{"compound": "tetragonal Ag2ClI", "space_group": "P4/mmm", "method": "r²SCAN+D3(BJ)", "theoretical E_gap [eV]": 1.0}
{"compound": "monoclinic CuF4Mg", "space_group": "P2_1/c", "method": "PBE0", "theoretical E_gap [eV]": 5.5}
{"compound": "SbInSe2", "space_group": "R-3m", "method": "HSE06", "theoretical E_gap [eV]": 0.0}
{"compound": "orthorhombic BaO3Sr2", "space_group": "Immm", "method": "PBEsol", "theoretical E_gap [eV]": 2.4}
{"compound": "rhombohedral AsGaInSb", "space_group": "R3m", "method": "HISS", "theoretical E_gap [eV]": 0.0}
{"compound": "rhombohedral Bi2O8Sr3", "space_group": "R-3m", "system": "using the Sr3V2O8 cell parameters", "method": "HISS+SOC", "theoretical E_gap [eV]": 4.0}
{"compound": "hexagonal Mo3N5Ru2", "space_group": "P-6m2", "method": "optB88-vdW", "theoretical E_gap [eV]": 0.0}
{"compound": "tetragonal BiCl2LaO2", "space_group": "P4mm", "method": "r²SCAN-L", "theoretical E_gap [eV]": 2.8}
{"compound": "In2Ga3As4Sb", "space_group": "R3m", "system": "+2% biaxial strain in the (0001) plane, other dimensions held", "method": "SG4", "theoretical E_gap [eV]": 0.0}
{"compound": "trigonal N6TaTi5", "space_group": "P-3m1", "method": "LDA", "theoretical E_gap [eV]": 0.0}
{"compound": "tetragonal CuGa2LiSe4", "space_group": "I-42m", "system": "+1% [100] uniaxial strain, lateral dimensions fixed", "method": "HSE06", "theoretical E_gap [eV]": 1.5}
{"compound": "monoclinic CsLiRbSb", "space_group": "P2_1/m", "method": "SCAN+rVV10", "theoretical E_gap [eV]": 1.4}
{"compound": "rhombohedral AlN", "space_group": "R3m", "experiment": "AlN (2H wurtzite, P63mc): band gap = 6.3 eV (direct)", "method": "HSE06", "theoretical E_gap [eV]": 5.1}
{"compound": "InSb3STe5", "space_group": "Cm", "method": "evGW@r²SCAN", "theoretical E_gap [eV]": 0.6}
{"compound": "orthorhombic CdMg3O4", "space_group": "Pmmm", "method": "WC", "theoretical E_gap [eV]": 1.8}
{"compound": "1T-PtS2", "space_group": "P-3m1", "experiment": "band gap = 0.95 eV (layer-type structure)", "method": "TASK", "theoretical E_gap [eV]": 1.0}
{"compound": "trigonal O6Sn2Ti", "space_group": "P-31m", "system": "using the ZrSn2O6 cell parameters", "method": "r2SCAN", "theoretical E_gap [eV]": 2.4}
{"compound": "tetragonal PbSe2Sn", "space_group": "P4/mmm", "method": "r2SCAN", "theoretical E_gap [eV]": 0.0}
{"compound": "orthorhombic AgMo3NbTa", "space_group": "Cmm2", "method": "HSE03", "theoretical E_gap [eV]": 0.0}
{"compound": "monoclinic Al2S3SeZn", "space_group": "Cm", "method": "LDA+U", "theoretical E_gap [eV]": 2.3}
{"compound": "tetragonal AuBaGe2In", "space_group": "I-4m2", "system": "using the BaAuAgGe2 cell parameters", "method": "HSE03", "theoretical E_gap [eV]": 0.0}
{"compound": "perovskite KO3Ta", "system": "uniaxial strain ε = +2% along [111]", "experiment": "unstrained KO3Ta (perovskite, cubic, Pm-3m): band gap = 3.62 eV (286 K, second of two analyses, Faraday effect)", "method": "r2SCAN", "theoretical E_gap [eV]": 2.6}
{"compound": "monoclinic BiO2", "space_group": "C2/c", "system": "uniaxial strain ε = +3% along [001]", "experiment": "unstrained BiO2 (C2/c): optical gap = 2.0 eV (at an unstated temperature)", "method": "r²SCAN+D4", "theoretical E_gap [eV]": 1.7}
{"compound": "MgSiPAs", "space_group": "I212121", "method": "evGW@r²SCAN", "theoretical E_gap [eV]": 2.1}
{"compound": "tetragonal As3Ga5Sb2", "space_group": "I-4m2", "experiment": "GaAs0.6Sb0.4 (alloy, F-43m): band gap = 0.95 eV (298 K, E0 transition; flash-evaporated films and bulk samples, optical measurement)", "method": "B1WC", "theoretical E_gap [eV]": 0.7}
{"compound": "monoclinic Se3Y2", "space_group": "C2/m", "system": "+1.5% isotropic strain within the (001) plane", "method": "HSE06", "theoretical E_gap [eV]": 2.0}
{"compound": "MgCdZn2Se3S", "space_group": "Cm", "method": "HSE06", "theoretical E_gap [eV]": 2.5}
{"compound": "monoclinic BrCl3LiRbTl2", "space_group": "Pm", "method": "RS-DDH", "theoretical E_gap [eV]": 5.3}
{"compound": "BaAuGe3", "space_group": "I4mm", "system": "on the lattice of BaIrGe3", "method": "MS2", "theoretical E_gap [eV]": 0.0}
{"compound": "trigonal Ag2Au2BaCa", "space_group": "P-3m1", "system": "at a pressure of 2 GPa", "method": "PBEsol", "theoretical E_gap [eV]": 0.0}
{"compound": "LiTe", "space_group": "P-1", "method": "PBEsol", "remark": "doubtful: the gap is so narrow that the bands may be crossed or inverted", "theoretical E_gap [eV]": 0.1}
{"compound": "rhombohedral AsN6Sb", "space_group": "R3", "method": "r2SCAN", "theoretical E_gap [eV]": 1.1}